First-principles data

LDA predicts that trigonal V2S3Se [P3m1] (at the lattice parameters of Cr2S3Se) has a net magnetization of 0.00 μB/atom. HSE06 gives orthorhombic CdCoF5 [Immm] (remark: doubtful: two programs disagree under PBEsol) a net magnetization of 0.57 μB/atom. BLYP gives Mn2Mo [C2/m] (remark: doubtful) a net magnetization of 1.25 μB/atom. TPSS predicts that tetragonal Fe2Rh5Pt [I4/mmm] ((001) in-plane biaxial strain of +3%) has a net magnetization of 1.00 μB/atom. As measured, unstrained BaFeO3 (cubic perovskite, Pm-3m) has a saturation moment per atom of 0.7 μB (powder, in a saturating field, magnetisation). TPSS predicts that cubic BaFeO3 [Pm-3m] (+2.4% uniaxial strain along [001], other dimensions held) has a net magnetization of 0.72 μB/atom. LDA predicts that Hf2TiCrN4 [Pmm2] has a net magnetization of 0.23 μB/atom. PBEsol predicts that orthorhombic ZrFeOs2B2 [Cmmm] (FM configuration) has a net magnetization of 0.24 μB/atom. r2SCAN gives monoclinic Cs3RbRhO4 [Cm] a net magnetization of 0.33 μB/atom. rMS-RPBEl predicts that tetragonal TiNiCo2 [P4/mmm] has a net magnetization of 0.45 μB/atom. Experiment gives UPSe (I4/mmm) a saturation moment per atom of 0.3433 μB (5 K, spontaneous moment from easy-axis magnetisation). r2SCAN predicts that tetragonal UPSe [P4/nmm] has a net magnetization of 0.83 μB/atom. M06-SX predicts that monoclinic CrInTe4 [P2/m] has a net magnetization of 0.00 μB/atom. AM05 predicts that tetragonal CoNi2In [I-4m2] has a net magnetization of 0.48 μB/atom. PBEsol predicts that monoclinic Mn2Pd2Ni3 [C2/m] has a net magnetization of 1.37 μB/atom. PBEsol+SOC gives Mg2MnWO6 [P21/c] (spins alternating (001) planes) a net magnetization of 0.00 μB/atom. PBEsol predicts that hexagonal Fe2Ni7 [P-62m] has a net magnetization of 1.05 μB/atom. HSE06 predicts that trigonal Cs2LiCrH6 [P-3m1] (↑↓↑↓ spin stacking of (10-10) planes) has a net magnetization of 0.00 μB/atom. vdW-DF2 gives monoclinic MnRuBr6 [C2/m] a net magnetization of 0.76 μB/atom. AM05 predicts that rhombohedral MnIn2AlO6 [R3] has a net magnetization of 0.40 μB/atom. WC gives rhombohedral USn [R-3m] (uniaxial strain ε = +0.8% along [0001]) a net magnetization of 1.00 μB/atom. PBEsol gives cubic MoCo2Al [Fm-3m] (FM configuration) a net magnetization of 0.62 μB/atom. PBEsol gives orthorhombic Ba2IrCoCd4 [Amm2] a net magnetization of 0.12 μB/atom. r2SCAN predicts that rhombohedral RbIn2TiCl6 [R3] ((0001) in-plane biaxial strain of -0.75%) has a net magnetization of 0.10 μB/atom. HSE06 predicts that orthorhombic MoTlO4 [Cmmm] has a net magnetization of 0.17 μB/atom. r2SCAN gives rhombohedral Mn2Fe3Pt3 [R-3m] (remark: not the ground state) a net magnetization of 2.19 μB/atom. PBEsol gives cubic Laves phase ZrMn2 (remark: doubtful) a net magnetization of 0.46 μB/atom. HSE06 predicts that tetragonal Ca2FeO3Cl [P4/nmm] has a net magnetization of 0.71 μB/atom. EV93 gives orthorhombic MgCdCo2O4 [Cmmm] a net magnetization of 0.73 μB/atom. Experimentally, VAu4 (phase not stated) has a saturation moment per atom of 0.166 μB (4.2 K, at 44 kOe, ordered by annealing under compression). r2SCAN gives monoclinic VAu4 [C2/m] a net magnetization of 0.00 μB/atom. LAK gives tetragonal TaFe6Ga [P4/mmm] a net magnetization of 1.61 μB/atom. r2SCAN predicts that orthorhombic platinum manganese [Amm2] (remark: not the ground state) has a net magnetization of 2.17 μB/atom. MVS predicts that MgFePd6 [P4/mmm] has a net magnetization of 0.57 μB/atom. rev-vdW-DF2 gives tetragonal Co2AgAl [P4/mmm] (at the lattice parameters of Co2CuAl) a net magnetization of 0.44 μB/atom.